Computed values

Q: What does GGA-PBEsol give for In3AlAs4 [P3m1]?
A: The density is 5.195 g/cm³, the mean distance to the nearest neighbour is 2.565 Å, the lattice constant a is 4.224 Å, the lattice constant c is 13.89 Å and the mean distance from the As site to its 4 nearest neighbours is 2.593 Å.

Task: estimate the rVV10 result for trigonal ReSeTe [P-3m1].
Answer: density 8.986 g/cm³, mean distance to the nearest neighbour 2.622 Å, lattice constant a 3.568 Å, lattice constant c 13.17 Å and mean distance from the Re site to its 6 nearest neighbours 2.652 Å

Experimentally, TiS2 (P-3m1) has a density of 3.22 g/cm³ (293 K) and a = 3.408, c = 5.7 Å (hexagonal).
Task: estimate the PBE+D3(BJ) result for trigonal TiS2 [P-3m1].
Answer: density 3.451 g/cm³, mean distance to the nearest neighbour 2.409 Å, lattice constant a 3.357 Å, lattice constant c 5.519 Å and mean distance from the Ti site to its 6 nearest neighbours 2.409 Å

As measured, CuBS2 (I-42d) has a = 5.044, c = 8.947 Å (powder X-ray diffraction).
Task: estimate the GGA-PBEsol result for chalcopyrite CuBS2.
Answer: density 4.172 g/cm³, mean distance to the nearest neighbour 2.014 Å, lattice constant a 4.946 Å, lattice constant c 9.011 Å and mean distance from the B site to its 4 nearest neighbours 1.938 Å

Q: What does DFT-LDA give for orthorhombic Pb2Si2CGe3 [Cmm2]?
A: The density is 6.639 g/cm³, the mean distance to the nearest neighbour is 2.251 Å, the lattice constant a is 7.950 Å, the lattice constant b is 15.72 Å and the lattice constant c is 5.606 Å.

Task: estimate the GGA-PBE result for trigonal Mo2Ti4BN [P-3m1].
Answer: density 6.216 g/cm³, mean distance to the nearest neighbour 2.323 Å, lattice constant a 2.957 Å, lattice constant c 14.40 Å and mean distance from the Ti site to its 3 nearest neighbours 2.140 Å

In the lab, Ga4Cr (Im-3m) shows a = 5.64 Å (PtHg4 type).
Task: estimate the GGA-PBEsol result for cubic Ga4Cr [Im-3m].
Answer: density 6.323 g/cm³, mean distance to the nearest neighbour 2.416 Å, lattice constant a 5.581 Å and mean distance from the Cr site to its 8 nearest neighbours 2.416 Å

When FeS2 (Pa-3) is measured, the density is 5 g/cm³ (pyrite, specific gravity) and a = 5.417 Å (pyrite).
Q: What does r2SCAN meta-GGA give for pyrite FeS2?
A: The density is 5.050 g/cm³, the mean distance to the nearest neighbour is 2.182 Å, the lattice constant a is 5.404 Å and the mean distance from the Fe site to its 6 nearest neighbours is 2.259 Å.

In the lab, unstrained Cu (cubic, Fm-3m) shows a density of 8.92 g/cm³ (293 K).
Q: What does GGA-PBEsol give for Cu ((001)-plane biaxial strain: +1%)?
A: The density is 9.296 g/cm³, the mean distance to the nearest neighbour is 2.514 Å, the shortest distance from Cu to its first shell of neighbours is 2.514 Å and the longest distance from Cu to its first shell of neighbours is 2.541 Å.

Task: estimate the GGA-PBEsol result for hexagonal Zr2HfN3 [P63/mmc].
Answer: density 9.576 g/cm³, mean distance to the nearest neighbour 2.262 Å, lattice constant a 3.148 Å and lattice constant c 16.28 Å

In the lab, Cs2Te (Pnma) shows a density of 4.3 g/cm³ (pycnometric).
Task: estimate the GGA-PBEsol result for cubic Cs2Te [Fm-3m].
Answer: density 3.849 g/cm³, mean distance to the nearest neighbour 3.806 Å, lattice constant a 8.789 Å and shortest distance from Cs to another atom 3.806 Å

In the lab, ZrSrO3 (perovskite, Pnma) shows a density of 5.458 g/cm³ (from unit-cell volume).
Q: What does GGA-PBE give for rhombohedral ZrSrO3 [R3m]?
A: The density is 5.193 g/cm³, the mean distance to the nearest neighbour is 2.182 Å, the lattice constant a is 5.882 Å, the lattice constant c is 7.263 Å and the shortest distance from Zr to another atom is 2.050 Å.